ZrTi$_{3}$O$_{8}$ (P2/m, monoclinic), (010) plane strained biaxially by -2%
functional: DFT (r2SCAN)
E(ε) − E(0): 10.71 meV atom⁻¹
mean in-plane stress σ$_{∥}$ (positive = tensile): -7.985 GPa

rutile hafnium(IV) oxide
functional: MACE-MPA-0 (machine-learned potential)
Hill shear modulus: 103.4 GPa
aggregate Young's modulus Y (VRH): 266.6 GPa
elastic tensor component C$_{11}$: 265.3 GPa
elastic tensor component C$_{12}$: 176.9 GPa
elastic tensor component C$_{13}$: 148.2 GPa
elastic tensor component C$_{33}$: 455.3 GPa
lab value: HfO2 (P21/c): shear modulus = 109.2 GPa (powder, sonic resonance at room temperature); HfO2 (monoclinic, P21/c): Young's modulus = 240 GPa (298 K)